Computed values

Compound, Space group, System, Method, Remark, Result, measured
SnCa3F2, "Cmcm, #63", at 1 GPa, PBEsol, doubtful, mean electron effective mass 0.47 electron masses, -
WMoS3Te, -, sheet, PBEsol, -, mean electron effective mass 0.51 electron masses, -
Bi2Ba2O7, "C2/m, #12", "biaxial ε∥ = -1.2%, (010) plane", r2SCAN, -, volume 21 Å³ per atom, -
strontium arsenide (Sr3As2), "P-3m1, #164", -, HISS, -, calculated smallest direct gap 1.654 eV; hole mass (harmonic mean over directions) 0.353 m_e, -
In3TiSn2O6, C2/c, -, PBEsol, -, net magnetic moment 0.0 μB per atom, -
V3SiO, "Cmcm, #63", -, HSE06, -, density of states within about 0.2 eV of the Fermi level 0.376 states/eV per atom, -
ordered GaP0.5As0.5, "Cm, #8", +3% biaxial (010) strain at constant perpendicular cell length, HSE06, -, calculated band gap 1.4 eV, "unstrained GaP0.5As0.5 (alloy, F-43m): band gap 2.0 eV (300 K)"
PtHfSr2O6, "Fm-3m, #225", -, LDA, doubtful, mean electron effective mass 0.46 electron masses, -
Pt5ScAs, "P4/mmm, #123", in the YPt5As lattice, HSE06, -, calculated band gap 0.0 eV, -
TaMoN2, Pmma, -, LAK, -, density of states within about 0.2 eV of the Fermi level 0.451 states/eV per atom, -
Al6NbTi, "Cmme, #67", -, PBEsol, -, reflectance at 589 nm 51.18 %; refractive index at 589 nm 4.571; extinction coefficient at 589 nm 2.533; refractive index at 193 nm 0.854; extinction coefficient at 193 nm 3.150, -
CaAu5Ga2, Immm, -, OFR2, -, density of states within about 0.2 eV of the Fermi level 0.381 states/eV per atom, -